Sr2HfTiO6 (I4/m); DFT-PBEsol; average volume per atom 13 Å3/atom
orthorhombic WP2; PET-MAD-S 1.6 (machine-learned potential); average volume per atom 15 Å3/atom; vs measured: volume = 14.64 Å³/atom (diffraction)
orthorhombic CrOCl (Pmmn); rVV10; average volume per atom 16 Å3/atom
hexagonal FeSe (P6_3/mmc); MACE-MPA-0 (machine-learned potential); average volume per atom 16 Å3/atom; vs measured: volume = 17.06 Å³/atom (diffraction)
triclinic Cs2NaLiSiO4 (P1); MACE-MPA-0 (machine-learned potential); average volume per atom 18 Å3/atom
monoclinic MoSeTe (Cm); PBE+D3(BJ); average volume per atom 22 Å3/atom
WMn (Cmm2); DFT-PBEsol; average volume per atom 13 Å3/atom
tetragonal ZrVS8 (P422); SevenNet-l3i5 (machine-learned potential); average volume per atom 20 Å3/atom